First-principles data

r²SCAN+rVV10 shifted to the HSE06 gap predicts that NaZnInCl6 in No. 163 has a RI at 589 nm (polarization ⊥ c) of 1.83 and a refractive index n in the crystallographic c direction at λ = 589 nm of 1.80. r2SCAN predicts that ScSe in No. 194 has a free-carrier plasma frequency of 3.63 eV, a root-mean-square Fermi velocity of 4.19 ×10⁵ m/s, a resistivity–mean free path product (ρλ) of 16.5 ×10⁻¹⁶ Ω m², a minimum plasma frequency of 3.12 eV, an ωp,max of 4.47 eV and a resistivity scaling figure of merit ρλ for the best axis of 10.7 ×10⁻¹⁶ Ω m². r2SCAN gives Fe3IrPt4 in Pmma an Ir magnetic moment of 0.39 μ_B. r2SCAN gives CaCu2ZnGa in No. 44 a formation energy from the elements of -0.22 eV per atom. r²SCAN+rVV10 gives Ca(H2PO4)2·H2O in No. 2 a dE_g/dP of 43.2 meV/GPa, a theoretical hydrostatic deformation potential of the gap (dE_g/dlnV) of -1.88 eV, a theoretical direct band gap deformation potential ∂Eg,dir/∂ln V of -1.63 eV and a bulk modulus of elasticity of 43.4 GPa. r2SCAN predicts that Sc3ZnO in No. 221 has a formation energy from the elements of -1.52 eV per atom. r²SCAN shifted to the HSE06 gap gives KBa4Ti5O14F in No. 123 a direct optical absorption onset E_onset at 1 μm⁻¹ of 3.48 eV, a theoretical E_onset − Eg of 0.92 eV, a direct optical absorption onset E_onset at 10 μm⁻¹ of 3.74 eV, an α at 589 nm (direct transitions only) of 0.00 per μm and a limiting efficiency of a 0.5-micrometre-thick solar cell based on the direct absorption spectrum of 1.4 %. r²SCAN+rVV10 predicts that K2VSe2S in No. 2 has an electric field gradient (EFG) Vzz at vanadium nuclei of 6.68 ×10²¹ V/m², an asymmetry parameter η of the V EFG tensor of 0.37, a V quadrupolar coupling constant CQ (absolute value) of 8.40 MHz, a highest pure quadrupole resonance frequency of vanadium of 1.77 MHz, an electric field gradient (EFG) Vzz at sulfur nuclei of -2.05 ×10²¹ V/m² and an asymmetry parameter η of the S EFG tensor of 0.26. r2SCAN predicts that GaTaO4 in No. 12 has an elastic stiffness C46 of -13.0 GPa. r²SCAN shifted to the HSE06 gap gives Na3Ag5F8 in R-3m a theoretical E_onset − Eg of 1.57 eV, a direct optical absorption onset E_onset at 10 μm⁻¹ of 5.36 eV, an α at 589 nm (direct transitions only) of 0.018 per μm and a limiting efficiency of a 0.5-micrometre-thick solar cell based on the direct absorption spectrum of 2.0 %. r2SCAN gives Sr2NiGa3 in No. 25 an electric field gradient (EFG) Vzz at nickel nuclei of 1.70 ×10²¹ V/m², an asymmetry parameter η of the Ni EFG tensor of 0.23, a Ni quadrupolar coupling constant CQ (absolute value) of 6.66 MHz and a highest pure quadrupole resonance frequency of nickel of 3.36 MHz. r2SCAN gives K4NaF6 in No. 167 a resistivity × MFP, worst axis of 169 ×10⁻¹⁶ Ω m² and a spin polarization P of the electric current of -100 %. r²SCAN+rVV10 predicts that C17H15BrOS in P21 has an electron density-of-states effective mass of 11 m₀, an effective density of states at the conduction band edge at 300 K of 8.6e+20 cm^-3, an energy of the next conduction band above the lowest one of 0.00 eV, a valence-band hole effective mass of 8.6 m₀, a density of states effective mass of holes of 7.4 m₀ and an effective valence band density of states (300 K) of 5e+20 cm^-3. HSE06 gives CuTe2 in No. 58 a theoretical Eg of 0.00 eV. When CuTe2 (Pa-3) is measured, the band gap is 0 eV (a metal, no gap). r2SCAN gives MnPd5As in P4/mmm a formation energy from the elements of -0.45 eV per atom. r2SCAN predicts that Y2Pt2BiSb in No. 6 has a shortest Pt–Sb bond length of 2.82 Å, a shortest Y–Pt bond length of 2.82 Å and a shortest Pt–Bi bond length of 2.88 Å.